DFT results

compound; symmetry; theory; remark; result; measured
NbTa2SiC4; P3m1; OFR2; -; heat of formation -0.04 eV per atom; -
AlGeSb; R-3m; HSE; -; calculated energy gap 0.00 eV; -
SnNi; P63/mmc; r²SCAN; -; V/N 17.0 Å³ per atom; volume 18.18 Å³/atom (diffraction)
AlZnTa2; I4/mmm; SOGGA; -; "N(E) within ~0.2 eV of EF 0.510 states/eV per atom; intraband plasma frequency ωp (isotropic average) 5.557 eV; in-plane Drude plasma frequency 6.060 eV; intraband plasma frequency ωp (E ∥ c) 4.382 eV; direction-averaged ρλ 10.46 10⁻¹⁶ Ω m²; bulk resistivity × MFP, basal plane 9.275 10⁻¹⁶ Ω m²"; -
Ni2Rh3Ti2HfB; Amm2; GGA-PBEsol; -; V/N 13.0 Å³ per atom; -
Ba3O2Te; P-3m1; HSE; -; "ρ_calc 5.846 g/cm3; average nearest-neighbor distance 2.933 Å; unit-cell parameter a 4.197 Å; unit-cell parameter c 10.64 Å; average nearest-neighbor distance at the 6-coordinate Te site 3.355 Å"; -
MnFrBr3; P63/mmc; GGA-PBEsol; not the ground state; "elastic modulus C44 3.69 GPa; highest phonon frequency at q = 0 for the cell used in the calculation 221.3 cm^-1; largest atomic spin magnetic moment 4.460 Bohr magnetons; νH 0.298; longitudinal acoustic velocity (polycrystalline average) 2.122 km s⁻¹; isotropic aggregate VS 1.137 km s⁻¹"; -
CuPdV2S4; P-3m1; HSE; -; calculated energy gap 0.00 eV; -
Co4Ti3Fe; Im-3m; GGA-PBEsol; without LO-TO splitting; highest phonon wavenumber at q = 0 (without LO–TO splitting) 314 cm^-1; -
Ga2NP; Pmm2; r²SCAN; -; minimum optical phonon frequency ω_min at the Γ point (imaginary modes negative) 85.14 cm^-1; -
GaSc6N7; I4/mmm; GGA-PBEsol; -; bulk modulus B 212 GPa; -
AlGa3Sb3As; Pm; GGA-PBEsol; -; "longitudinal acoustic velocity (polycrystalline average) 4.311 km s⁻¹; isotropic aggregate VS 2.443 km s⁻¹; Debye temperature derived from elastic moduli 269.0 K"; -